Calculated properties

- TiP-type ZrAs, P63/mmc starting geometry: DFT-PBE lattice constant a 3.833 Å, c-axis lattice parameter 12.96 Å, D_calc 6.693 g/cm3, average nearest-neighbor distance 2.711 Å, minimum nearest-neighbour distance for Zr 2.679 Å; vs observed: a = 3.804, c = 12.867 Å (diffraction)